Q: What does TM give for Al5As3Sb2 (Imm2) (+2% biaxial strain in the (001) plane)?
A: The computed lowest direct band-gap energy E_dir is 0.716 eV.

Task: estimate the LDA+SOC result for tetragonal AuTi3 (P4/mmm) ((001) in-plane biaxial strain of +2%, no out-of-plane cell relaxation).
Answer: DOS within ~0.2 eV of E_F 1.093 states/eV per atom and mean magnitude of the group velocity on the Fermi surface 1.907 10⁵ m/s

Task: estimate the SG4 result for CdHgIn2F10 (P-1) (remark: doubtful).
Answer: directionally averaged hole effective mass (harmonic mean) 5.221 m₀

Q: What does MACE-MPA-0 (machine-learned potential) give for monoclinic Ga3Hg3SbAs2Te3 (Cm)?
A: The bulk elastic modulus is 41 GPa.

Task: estimate the DFT-PBEsol result for orthorhombic ordered In0.5Al0.5N (Pmc21) ((010) in-plane biaxial strain of -2.4%, no out-of-plane cell relaxation).
Answer: strain energy per atom 18.84 meV/atom and average in-plane stress (tensile positive) -10.23 GPa

Task: estimate the DFT-r2SCAN result for FeHfF6 (R-3m).
Answer: net magnetic moment μ 0.50 Bohr magnetons per atom

Task: estimate the DFT-r2SCAN result for Sc3InN4 (Pm-3m).
Answer: length of lattice vector a 4.554 Å, mass per unit volume 5.376 g/cm³, avg. NN distance r_NN 2.277 Å, smallest first-neighbour distance of nitrogen 2.277 Å and longest N bond length in the first coordination shell 2.277 Å

Q: What does DFT-r2SCAN give for tetragonal Cu2MgCa3 (P4/mmm)?
A: The length of lattice vector a is 3.558 Å, the c lattice constant is 11.88 Å, the mass per unit volume is 3.000 g/cm³, the avg. NN distance r_NN is 3.128 Å, the smallest first-neighbour distance of calcium is 3.044 Å and the longest Ca bond length in the first coordination shell is 3.084 Å.

Q: What does DFT-HSE06 give for MgZr3 (P-6m2) (remark: without LO-TO splitting)?
A: The maximum zone-center phonon frequency (no LO-TO splitting) is 229 cm-1.

Task: estimate the HISS result for In2Al2PAs3 (R3m).
Answer: computed lowest direct band-gap energy E_dir 2.004 eV

Task: estimate the DFT-r2SCAN result for Mg2Cd3S5 (R3m) (+0.75% biaxial strain in the (0001) plane) (remark: without LO-TO splitting).
Answer: maximum zone-center phonon frequency (no LO-TO splitting) 389 cm-1

Q: What does MACE-MPA-0 (machine-learned potential) give for orthorhombic PtPdNa2P2S8 (Fmmm)?
A: The transverse wave speed c_T in a polycrystalline solid is 1.945 km s⁻¹ and the θ_D^el is 223.0 K.

Task: estimate the DFT-HSE06 result for Ba2LaTaO6 (C2/m) (at 10 GPa) (remark: without LO-TO splitting).
Answer: maximum zone-center phonon frequency (no LO-TO splitting) 848 cm-1

Q: What does DFT-HSE06 give for monoclinic ordered ZnGeP1.5Sb0.5 (C2) (-3.6% [010] uniaxial strain)?
A: The computed lowest direct band-gap energy E_dir is 1.351 eV, the strain energy per atom is 7.427 meV/atom and the tension-positive uniaxial stress is -2.904 GPa.

Task: estimate the DFT-PBEsol result for orthorhombic Al3NPAs (Imm2).
Answer: conduction-band effective mass 0.16 m₀

Q: What does SevenNet-0 (machine-learned potential) give for In3TiAl2Sb6 (Pmm2)?
A: The minimum optical phonon frequency ω_min at the Γ point (imaginary modes negative) is 29.10 cm-1.

Q: What does PET-OMAD-S (machine-learned potential) give for RbMgInBr6 (P312) (remark: without LO-TO splitting)?
A: The maximum zone-center phonon frequency (no LO-TO splitting) is 254 cm-1.

Q: What does RPA@r²SCAN give for rhombohedral CdCaPH (R-3m)?
A: The ΔH_f is -0.64 eV/atom.

Task: estimate the DFT-HSE06 result for tetragonal Al3Cu2Ti (P4/mmm).
Answer: DOS within ~0.2 eV of E_F 0.259 states/eV per atom

Task: estimate the optB88-vdW result for Li2Ba2SbBi (P-6m2).
Answer: cell volume per atom 32.6 Å3/atom

Task: estimate the DFT (LDA) result for cubic AlCu (Pm-3m) (under biaxial strain of +1.6% in the (001) plane).
Answer: minimum optical phonon frequency ω_min at the Γ point (imaginary modes negative) 254.1 cm-1

Q: What does Stillinger-Weber (force field) give for wurtzite CdS (P63mc) (-2.25% strain along the [1-100] axis, no transverse cell relaxation)?
A: The minimum optical phonon frequency ω_min at the Γ point (imaginary modes negative) is 96.82 cm-1.

Q: What does r²SCAN+rVV10 give for tetragonal SnMoTi2 (P4/mmm)?
A: The cell volume per atom is 17.2 Å3/atom.

Task: estimate the DFT (LDA) result for Cu2HfP2 (P-3m1) (remark: without LO-TO splitting).
Answer: maximum zone-center phonon frequency (no LO-TO splitting) 373 cm-1

Q: What does GW (G0W0 from r²SCAN) give for trigonal Ni3Ti2ZrSi3 (P3m1)?
A: The computed lowest direct band-gap energy E_dir is 1.530 eV.

Task: estimate the rVV10 result for rhombohedral Sn2ZrS6 (R-3) (remark: without LO-TO splitting).
Answer: maximum zone-center phonon frequency (no LO-TO splitting) 306 cm-1

Task: estimate the DFT-HSE06 result for tetragonal Cd2K3Cl7 (I4/mmm).
Answer: computed lowest direct band-gap energy E_dir 4.424 eV

Task: estimate the PET-OMat-S (machine-learned potential) result for tetragonal AlZn3Sr (I4mm).
Answer: minimum optical phonon frequency ω_min at the Γ point (imaginary modes negative) 54.63 cm-1

Q: What does rVV10 give for hexagonal W2N3?
A: The length of lattice vector a is 2.934 Å, the c lattice constant is 15.49 Å, the mass per unit volume is 11.78 g/cm³ and the avg. NN distance r_NN is 2.073 Å.
When it is measured, a = 2.89, c = 15.286 Å.

Q: What does HSE12 give for hexagonal SnSe (P63mc) (with the lattice vectors of GeSe)?
A: The computed VBM–CBM gap is 0.00 eV.
Measurements on unstrained SnSe (orthorhombic distorted rock salt) find a band gap of 0.9 eV (300 K, indirect).

Task: estimate the r²SCAN+D3(BJ) result for tetragonal ScBaGeF (P4/nmm).
Answer: computed VBM–CBM gap 0.92 eV

Task: estimate the DFT (LDA) result for trigonal VSSe (P3m1) (with the lattice vectors of HfSSe).
Answer: computed VBM–CBM gap 0.00 eV